{"compound": "9R Li", "space_group": "R-3m", "system": "+1% [0001] uniaxial strain", "expt.": "unstrained Li (R-3m): volume = 21.06 Å³/atom (20 K, diffraction)", "method": "PBEsol", "volume [Å³/atom]": 20.2}
{"compound": "Cs4CdMn3F12", "space_group": "R-3m", "method": "PBE+U", "volume [Å³/atom]": 18.9}